First-principles data

Formula; Symmetry; System; Method; Remark; Result; experimental value
tetragonal indium gallium phosphide InGa₂P₃; I-4m2, #119; -; DFT (PBEsol); -; mean atomic volume 21.8 Å³ per atom; -
monoclinic platinum palladium telluride PtPdTe₄; P2/m, #10; -; PET-MAD-S 1.6 (machine-learned potential); -; "G_Hill 22.80 GPa; Young's modulus E in the Hill approximation 57.25 GPa; ν (Hill average) 0.255; v_L (polycrystal) 2.825 km/s; isotropic aggregate V_S 1.619 km/s; Debye temperature (elastic) 181.2 K"; -
Ta3Hf4TiSi8; Pmm2; -; PET-OMat-S (machine-learned potential); -; mean atomic volume 16.8 Å³ per atom; -
monoclinic ZrSn₂SiGe₄; Pm, #6; -; DFT (PBEsol); -; E_f 0.21 eV/atom; -
trigonal ReNbS₂Se₂; P3m1, #156; -; DFT-LDA; -; E_f -0.71 eV/atom; -
γ-TeO₂; P2₁2₁2₁, #19; biaxial ε_∥ = +0.75%, (001) plane; HSE06@PBE; -; calculated direct gap E_g,dir 4.365 eV; unstrained TeO2 (alpha-TeO2 (paratellurite), P41212): smallest direct gap = 3.79 eV (powder, diffuse reflectance spectroscopy)
trigonal platinum bismuth telluride Pt₂Bi₂Te₅; P-3m1, #164; -; DFT-LDA; -; bulk elastic modulus 70 GPa; -
trigonal scandium indium aluminum nitride Sc₃In₂AlN₆; P3m1, #156; -; DFT (PBE); -; calculated band gap 0.69 eV; -
monoclinic La₂K₂SiC₃O₁₂; Pm, #6; biaxial ε_∥ = +0.75%, (001) plane; DFT (PBEsol); -; "unit-cell edge length a 6.382 Å; b 5.331 Å; c lattice constant 8.216 Å; density ρ 3.636 g/cm³; avg. NN distance r_NN 1.605 Å; shortest C–X distance (X in the first shell) 1.272 Å"; -
GeSiS2Se2; C2; +1% uniaxial strain along [001]; DFT-LDA; without LO-TO splitting; ω_max(Γ) 516 cm-1; -
rhombohedral scandium gallium nitride Sc₄GaN₅; R-3m, #166; -; DFT-LDA; -; calculated band gap 0.19 eV; -
orthorhombic Mn-Fe-Pd-Pt compound MnFe₂Pd₄Pt₅; Pmm2, #25; uniaxial strain ∥ [010]: +1%; r2SCAN meta-GGA; -; "density of states N(E) averaged over approximately E_F ± 0.4 eV 0.660 states/eV per atom; spin polarisation in the vicinity of the Fermi level -19.79 %; maximum local spin moment 4.024 μ_B"; -
In2GaP2As; I-4m2; -; r2SCAN meta-GGA; -; bulk elastic modulus 70 GPa; -
rhombohedral rubidium mercury phosphide Rb₄HgP₂; R-3m, #166; -; DFT (PBEsol); -; electron effective mass m* 0.28 m_e; -
trigonal W₂S₃Te; P3m1, #156; uniaxial strain ∥ [1-100]: -1.2%; PBE+D3(BJ); -; calculated band gap 0.62 eV; -
VCr; Pm-3m; -; PET-OMat-S (machine-learned potential); -; mean atomic volume 12.4 Å³ per atom; -
orthorhombic GeSi₇; Amm2, #38; uniaxial strain ∥ [001]: +0.5%; DFT (PBEsol); -; mean atomic volume 20.5 Å³ per atom; -
tetragonal strontium aluminum tantalum oxide Sr₂AlTaO₆; P4/mmm, #123; -; r2SCAN meta-GGA; doubtful; electron effective mass m* 0.43 m_e; -
monoclinic MoW₃GeSi₇; Cm, #8; biaxially strained by +2.4% in the (001) plane, cell otherwise fixed; DFT (PBEsol); -; "density of states N(E) averaged over approximately E_F ± 0.4 eV 0.172 states/eV per atom; E(ε) − E(0) 25.90 meV atom⁻¹; direction-averaged in-plane stress σ_ip (positive for tension) 12.14 GPa"; -
Mg3CdHg2Te6; Pm; -; DFT (PBE); -; mean atomic volume 35.5 Å³ per atom; -
alpha-CsSnI3; Pm-3m; -1.6% uniaxial strain along [001]; r2SCAN meta-GGA; -; mean atomic volume 48.1 Å³ per atom; unstrained CsSnI3 (Pnma): volume = 43.59 Å³/atom (300 K, diffraction)
eta-Sn₄Au; Ccce, #68; biaxial ε_∥ = +0.8%, (010) plane; PET-OMAD-S (machine-learned potential); -; "E(ε) − E(0) 0.669 meV atom⁻¹; direction-averaged in-plane stress σ_ip (positive for tension) 0.547 GPa"; -
B2 CoAl; Pm-3m; -; RPBE; -; "density of states N(E) averaged over approximately E_F ± 0.2 eV 0.434 states/eV per atom; ⟨v_F⟩ 2.795 10⁵ m/s"; -
Na2S; P63/mmc; -; PBE+D4; -; E_f -1.02 eV/atom; Na2S (Fm-3m): formation enthalpy = -365 kJ/mol (298 K, thermochemical tables)
LuZr; Cm; -2.4% uniaxial strain along [010]; PET-OMAD-S (machine-learned potential); -; mean atomic volume 24.2 Å³ per atom; -
orthorhombic hafnium nickel silicide Hf₃Ni₂Si₃; Cmcm, #63; -; DFT (PBEsol); -; mean atomic volume 14.9 Å³ per atom; volume = 15.35 Å³/atom (diffraction)
rhombohedral Al₅N₂PAs₂; R3m, #160; uniaxial strain ∥ [0001]: -0.8%; DFT (PBE); -; "E(ε) − E(0) 0.590 meV atom⁻¹; uniaxial stress σ (positive in tension) -1.374 GPa"; -
hexagonal actinium silicide Ac₃Si; P6₃/mmc, #194; -; r2SCAN meta-GGA; -; E_f -0.10 eV/atom; -
trigonal gallium aluminum arsenide GaAlAs₂; P3m1, #156; P3m1-ordered, unlike-pair fraction 33%; DFT (PBEsol); -; mean atomic volume 23.0 Å³ per atom; -
tetragonal thorium germanide ThGe₂; I4₁/amd, #141; biaxial ε_∥ = -1.5%, (001) plane; DFT (PBEsol); -; mean atomic volume 21.9 Å³ per atom; -
rhombohedral scandium gallium nitride ScGaN₂; R-3m, #166; in the InGaN₂ lattice; GW (G0W0 from PBE); -; calculated band gap 2.53 eV; -
AgLuS2; R-3m; -; WC; -; electron effective mass m* 0.57 m_e; -